When Mg2Si (Fm-3m) (-2% biaxial strain in the (111) plane) is calculated with PBEsol, the energy relative to the unstrained cell is 7.423 meV/atom and the mean in-plane stress, positive in tension is -2.913 GPa.
We ran r²SCAN on scheelite-type ScVO4 (remark: without LO-TO splitting) and found that its highest zone-center phonon frequency is 837 cm-1. In experiments on it, the highest zone-centre phonon is 826.1 cm⁻¹ (powder, Raman).